First-principles data

According to r²SCAN+rVV10, CsOH·4H2O (#8) has a cell volume per atom of 10.3 Å³ per atom. At the r²SCAN+U level, Cr5Cs9O12Cl12 (#87) shows a cell volume per atom of 29.2 Å³ per atom. At the r2SCAN level, Cr2Mn3S6 (#164) shows a cell volume per atom of 17.9 Å³ per atom. According to r²SCAN+U, KZrVF6 (F-43m) has a cell volume per atom of 16.3 Å³ per atom. According to r²SCAN+rVV10, copper strontium tin selenide (SrCu2SnSe4) (#40) has a cell volume per atom of 24.6 Å³ per atom. According to PBE, PtK2P2 (#63) has a cell volume per atom of 28.7 Å³ per atom. At the r²SCANh level, mercuric sulfate (HgSO4) (#82) shows a cell volume per atom of 14.6 Å³ per atom. In experiments on HgSO4 (Pmn21), the volume is 12.59 Å³/atom (diffraction). According to r²SCAN+U, FeNi2O4 (#12) has a cell volume per atom of 10.3 Å³ per atom. At the r2SCAN level, Ba2MnHg2As2O2 (I4/mmm) shows a cell volume per atom of 20.9 Å³ per atom. According to r2SCAN, SnCuAc (#187) has a cell volume per atom of 27.4 Å³ per atom. At the PBE level, VCuBaS4 (#40) shows a cell volume per atom of 24.8 Å³ per atom. According to PBE, Lu2LaO4I (#63) has a cell volume per atom of 17.1 Å³ per atom.